First-principles data

Task: estimate the r2SCAN result for CaNb₂S₄ (Pbcm).
Answer: volume 19.9 Å³ per atom

Measurements on Bi2S3 (Pnma) find a volume of 25.36 Å³/atom (diffraction).
Task: estimate the r²SCAN+D4 result for Bi2S3 (R-3m).
Answer: volume 26.4 Å³ per atom

Task: estimate the r²SCAN+rVV10 result for Ra₂TlBi₂ (Immm).
Answer: volume 41.3 Å³ per atom

Experimentally, SnF2 (P212121) has a volume of 18.11 Å³/atom (diffraction).
Task: estimate the rev-vdW-DF2 result for SnF2 (C2/c).
Answer: volume 17.8 Å³ per atom

Task: estimate the r2SCAN result for Li₄PdH₄ (I4/mmm).
Answer: volume 9.1 Å³ per atom

Task: estimate the r2SCAN result for Gd2Re2B2C (C2/m).
Answer: volume 15.5 Å³ per atom

In experiments on SrRh2B2 (Fddd), the volume is 15.02 Å³/atom (diffraction).
Q: What does r2SCAN give for SrRh2B2 (Fddd)?
A: The volume is 15.1 Å³ per atom.

Task: estimate the r2SCAN result for Mg₂IrH₇ (Fm3̄m).
Answer: volume 7.3 Å³ per atom